Simulation summary

| formula | space group | case | theory | remark | E_vac − EF [eV] | measured |
|---|---|---|---|---|---|---|
| B1 InP | - | (1 1 0) facet, 5.8 Å thick layer | PBEsol | - | 4.7 | InP (F-43m): work function = 4.65 eV ((110) face) |
| O1-CoO₂ | No. 164 | nanosheet, thickness of 2 layers | rev-vdW-DF2 | - | 7.9 | - |
| Ni₃Fe₂Mn | No. 47 | (1 1 0) facet, 4.0 Å thick layer | PBEsol | - | 4.8 | - |
| OsRuAs4 | P2/m | (110) surface, 10.6 Å film | LDA | - | 5.1 | - |
| trigonal Te | No. 154 | (0001) facet, 10.0 Å thick layer | HSE06 | - | 4.7 | Te (hexagonal, P3121): work function = 4.95 eV |
| Al₂CuCo | No. 123 | (1 1 0) facet, 8.1 Å thick layer | PBEsol | - | 4.8 | - |
| Co₂CeSi₂ | No. 139 | (1 0 0) facet, 5.8 Å thick layer | PBEsol | - | 4.0 | - |
| CoAg | P4/nmm | (110) surface, 7.7 Å film | PBE | - | 4.2 | - |
| Pt₃VSe₈ | No. 164 | nanosheet, thickness 1 layer | LDA | - | 5.6 | - |
| orthorhombic Fe₂N | - | (0 0 1) facet, 9.5 Å thick layer | PBE | - | 3.8 | - |
| TiP-type ZrAs | P63/mmc | (11-20) surface, 3.8 Å film | PBEsol | - | 4.6 | - |
| GaP | - | (0001) thin film, with a thickness of about 13 Å | revPBE | - | 4.3 | - |
| SnMg₂SiN₄ | No. 82 | (1 0 0) facet, 11.8 Å thick layer | PBEsol | - | 5.4 | - |
| Td-WTe₂ | - | nanosheet, thickness of 2 layers | LDA | - | 4.6 | WTe2 (Pmn21): work function = 4.9 eV ((001) face, laser ARPES) |
| Cr₃S₄ | No. 12 | (0 0 1) facet, 5.2 Å thick layer | PBE | not the ground state | 5.4 | - |
| L12 Ni3Fe | Pm-3m | (111) surface, 6.1 Å film | revPBE | - | 4.9 | - |